Computed values

Calculations on TlInF₆ (R3̄) with r²SCAN+rVV10 yield a calculated least direct gap of 3.48 eV.
When Cu3NbSe4 (P-43m) is measured, the smallest direct gap is 2.45 eV (powder, optical absorption). Calculations on copper niobium selenide (I4̄2m) with r²SCAN+rVV10 yield a calculated least direct gap of 0.50 eV.
Calculations on Rb₄CdBr₆ (R3̄c) with HSE yield a calculated least direct gap of 4.57 eV.
With HSE, we obtain for Mg₂WRe₂O₁₂ (C2/c) a calculated least direct gap of 4.55 eV.
With r²SCAN+rVV10, we obtain for Cs₃RbKI₅ (P4mm) a calculated least direct gap of 4.52 eV.
With HSE, we obtain for KAsF6 (R-3) a calculated least direct gap of 8.24 eV.
Calculations on thorium nitride iodide (P4/nmm) with HSE06+D3 yield a calculated least direct gap of 3.54 eV, a density of 8.44 g/cm³ and an energy above competing phases of -361 meV/atom.
Calculations on KLa₂CuTeS₃ (Cmcm) with HSE yield a calculated least direct gap of 2.36 eV.